alpha-Zr (P63/mmc): theory against experiment

Debye temperature: calculated: rVV10 273 K; revPBE 275 K; RPBE 276 K; r2SCAN+D3 293 K; optB88-vdW 257 K; PBEsol 257.4 K; HSE06 331 K; PET-OMat-S (machine-learned potential) 245.4 K; MEAM (force field) 284.9 K; EAM (force field) 255.2 K; PBE0 342 K; r²SCAN 293 K; PBE 267.6 K; LDA 243 K | expt.: 291 K (calorimetric, low-temperature limit); 290 K (calorimetric, low-temperature limit); 289 K (hcp); 275.9 K (polycrystal, from elastic constants, from ultrasonic speeds of sound)
C66: calculated: HSE06 55 GPa; r²SCAN 44.2 GPa; optB86b-vdW 39.7 GPa; MS2 48.5 GPa; HSE06+D3 58.9 GPa; PBE0 56.5 GPa; OFR2 42.4 GPa; BLYP 36.9 GPa; vdW-DF-cx 40.9 GPa; rev-vdW-DF2 39.6 GPa; PBE 41.3 GPa; PBEsol 41.8 GPa; r2SCANh 51 GPa; LDA 38.4 GPa | expt.: 43.2 GPa (α, single crystal, 73 K); 36 GPa (hexagonal, single crystal); 35.3 GPa (α, single crystal, 298 K)
Longitudinal speed of sound: calculated: PBE 4.635 km/s; rev-vdW-DF2 4.62 km/s; OFR2 4.82 km/s; r2SCAN+D4 4.83 km/s; PBEsol 4.576 km/s; r2SCAN+D3 4.82 km/s; rVV10 4.73 km/s; vdW-DF3-opt2 4.62 km/s; r²SCAN 4.83 km/s; BLYP 4.54 km/s; MEAM (force field) 4.768 km/s; r2SCAN+rVV10 4.83 km/s; optB88-vdW 4.6 km/s; LDA 4.52 km/s | expt.: 4.65 km/s (polycrystal, 293 K); 4.7 km/s; 4.698 km/s (polycrystal, ultrasonic interferometry); 4.692 km/s (hcp, polycrystal, 97.6% purity, textured)
C11: calculated: HSE06 171 GPa; PBE 143.4 GPa; HSE06+D3 183 GPa; revPBE 143 GPa; PET-OMat-S (machine-learned potential) 121.9 GPa; BEEF-vdW 150 GPa; PBEsol 144.8 GPa; SCAN 151 GPa; PBE+D3 153 GPa; PET-MAD-S 1.6 (machine-learned potential) 133.8 GPa; r2SCAN+rVV10 156 GPa; r2SCAN+D4 155 GPa; r²SCAN 152.2 GPa; PBE0 176 GPa | expt.: 143.4 GPa (single crystal, ultrasonic); 143.5 GPa (α, single crystal); 143.68 GPa (α (hcp), single crystal, 298 K, adiabatic)
Lattice constant c: calculated: OFR2 5.144 Å; rev-vdW-DF2 5.14 Å; vdW-DF-cx 5.118 Å; PBE0 5.133 Å; PBEsol 5.119 Å; SCAN 5.165 Å; LDA 5.075 Å; HSE06 5.139 Å; r²SCAN 5.152 Å; PBE 5.172 Å; revTPSS 5.136 Å; MS2 5.144 Å; r2SCAN0 5.15 Å; r2SCAN+D3 5.125 Å | expt.: 5.133 Å (hcp, 298 K)
C12: calculated: revPBE+D3 65.9 GPa; B3LYP 60.5 GPa; ADP (force field) 131.1 GPa; BLYP 60 GPa; LDA 71.1 GPa; r²SCAN 63.4 GPa; vdW-DF3-opt2 68.5 GPa; rVV10 66.3 GPa; PBE0 62.7 GPa; EAM (force field) 83.39 GPa; PBEsol 70.33 GPa; r2SCAN0 62.9 GPa; PBE 64.97 GPa; PET-OMAD-S (machine-learned potential) 66.4 GPa | expt.: 72.5 GPa (α, single crystal); 72.8 GPa (hcp, single crystal, 298 K); 73.04 GPa (hcp, single crystal, 298 K); 74 GPa (hexagonal, single crystal, 298 K)